We ran GW (G0W0 from PBE) on Cu2GaAlO4 (P-3m1) (+2% uniaxial strain along [0001]) and found that its calculated lowest direct band-gap energy E_dir is 3.315 eV. When alpha-quartz germanium oxide is calculated with MACE-MPA-0 (machine-learned potential), the modulus of rigidity (Hill average) is 25.99 GPa, the Young's modulus (Voigt–Reuss–Hill average) is 64.40 GPa, the elastic stiffness c11 is 62.51 GPa, the elastic stiffness c12 is 23.05 GPa, the elastic stiffness c13 is 26.71 GPa and the elastic stiffness c33 is 102.5 GPa. Experimentally, it has a C11 of 68.1 GPa (single crystal, Brillouin scattering), a C12 of 22 GPa (single crystal, Brillouin scattering), a C13 of 32 GPa (single crystal, Brillouin scattering) and a C33 of 118 GPa (single crystal, Brillouin scattering). Experimentally, GeO2 (amorphous) has a Young's modulus of 43 GPa. Experimentally, GeO2 (tetragonal, P42/mnm) has a shear modulus of 150 GPa (isotropic average).